Computed values

Within rev-vdW-DF2, Ge2SbAsTe5 (P3m1) (-1.6% uniaxial strain along [1-100]) is found to have a lattice parameter a of 4.166 Å, a c of 16.98 Å, a density of 6.314 g cm⁻³, an average distance from each atom to its closest neighbor of 2.901 Å, a minimum first-shell distance around Sb of 2.988 Å and a distance from Sb to its farthest first-shell neighbor of 3.191 Å. In experiments on SnSe (Fm-3m), the volume is 27.27 Å³/atom (diffraction). tin monoselenide (F$\bar{4}$3m) was studied in r2SCAN, where its cell volume per atom equals 38 A^3/atom. ordered Si$_{0.5}$Sn$_{0.5}$ (Fmmm) (biaxially strained by -1.2% in the (010) plane) was studied in PET-OMat-S (machine-learned potential), where its energy relative to the unstrained structure equals 2.710 meV per atom and its average in-plane stress (tensile positive) equals -1.234 GPa. Within HSE06@PBE, In$_{2}$GaAlN$_{4}$ (P3m1) is found to have a calculated min. direct gap of 1.383 eV. Within rev-vdW-DF2, ScGe$_{2}$SbS$_{5}$ (P3m1) is found to have an electron band mass of 0.74 mₑ. Within PBE, ordered Ga$_{0.75}$Al$_{0.25}$N (Cm) is found to have a cell volume per atom of 11 A^3/atom. TeSe3 (P4/mmm) (+1.6% uniaxial strain along [001]) was studied in PBEsol (remark: doubtful), where its average Fermi velocity equals 12.21 10⁵ m/s and its energy relative to the unstrained structure equals 1.633 meV per atom. Experiment gives unstrained SiO2 (P42/mnm) an optical gap of 8.75 eV (single crystal, 290 K, optical absorption threshold). Within GW (G0W0 from PBE), β-cristobalite silica (I$\bar{4}$2d) (biaxially strained by +1.5% in the (001) plane) is found to have a calculated min. direct gap of 8.767 eV. ZrCo$_{6}$Ge$_{3}$Si$_{3}$ (P$\bar{6}$m2) (uniaxially strained by +1.6% along [1$\bar{1}$00], zero transverse strain) was studied in LDA, where its density of states N(E) averaged over approximately E$_{F}$ ± 0.4 eV equals 0.678 states/eV per atom, its energy relative to the unstrained structure equals 3.297 meV per atom and its uniaxial tensile stress (negative in compression) equals 5.457 GPa. In experiments on MnTe2 (Pa-3), the ordered moment is 5 μB (cubic, for Mn, 4.2 K). MnTe2 (Pa-3) was studied in HSE06, where its largest atomic spin magnetic moment equals 4.199 μ_B. Within PBE, In2Ga2SeTe3 (Fmm2) (-2.25% biaxial strain in the (001) plane) is found to have an energy relative to the unstrained structure of 5.418 meV per atom and an average in-plane stress (tensile positive) of -1.302 GPa. Co2PtPd (Pmmm) (+1.5% biaxial strain in the (001) plane) was studied in revTPSS, where its density of states N(E) averaged over approximately E$_{F}$ ± 0.2 eV equals 0.953 states/eV per atom, its average Fermi velocity equals 3.502 10⁵ m/s, its spin polarization near the Fermi level equals -63.20 % and its largest atomic spin magnetic moment equals 1.941 μ_B. Experimentally, Co (Fm-3m) has a bulk modulus of 187 GPa (fcc). Co (Fm-3m) was studied in PBEsol, where its bulk modulus equals 247 GPa. Within PBEsol+U, vanadium monoxide (I$\bar{4}$m2) (using the FeO cell parameters) is found to have a magnetic moment per atom of 0.0 μ_B/atom. Within PBEsol, ordered Sn$_{0.5}$Ge$_{0.5}$Se$_{2}$ (P$\bar{4}$2$_{1}$m) (remark: without LO-TO splitting) is found to have a top zone-centre optical mode of 209 cm-1. LiCuZr$_{4}$Sb$_{6}$ (I$\bar{4}$2m) was studied in vdW-DF-cx, where its cell volume per atom equals 22 A^3/atom. A two-dimensional crystal of chromium tribromide was studied in WC, where its largest atomic spin magnetic moment equals 3.240 μ_B. When NaCeO2 (I41/amd) is measured, a = 4.779 Å (1.5 K, neutron powder diffraction). NaCeO$_{2}$ (I4$_{1}$/amd) was studied in PBE, where its density equals 5.107 g cm⁻³, its average distance from each atom to its closest neighbor equals 2.416 Å, its lattice parameter a equals 4.777 Å, its c equals 11.12 Å and its ⟨d⟩ from the Ce site to its 6 NNs equals 2.416 Å. Within LDA, In3SbP2 (I-4m2) (-1.5% biaxial strain in the (110) plane) (remark: doubtful: it includes the strain energy of another functional's geometry) is found to have an energy relative to the unstrained structure of -6.835 meV per atom. paraelectric lithium niobate (8 GPa) was studied in GLLB-SC, where its electron band mass equals 0.81 mₑ. Fe$_{2}$CoPd (P$\bar{6}$m2) was studied in PBE, where its magnetic moment per atom equals 1.8 μ_B/atom. Within PBEsol, a two-dimensional crystal of Bi$_{2}$BrICl$_{4}$ (in-plane ε$_{xx}$ = ε$_{yy}$ = +1.5%) is found to have an electron band mass of 0.72 mₑ. In the lab, AlAs (F-43m) shows a volume of 22.67 Å³/atom (diffraction). WZ aluminum arsenide was studied in PBEsol, where its cell volume per atom equals 23 A^3/atom. HfO2 (Pca21) was studied in PBE, where its electron band mass equals 2.01 mₑ.